{"formula": "tetragonal MgHfO3 (magnesium hafnate)", "sg": "P4mm", "xc": "PBEsol+U", "average volume per atom [Å³ per atom]": 13}
{"formula": "cubic Fe (iron)", "sg": "Im-3m", "xc": "PBEsol", "average volume per atom [Å³ per atom]": 11, "observed": "volume 11.78 Å³/atom (298 K, diffraction)"}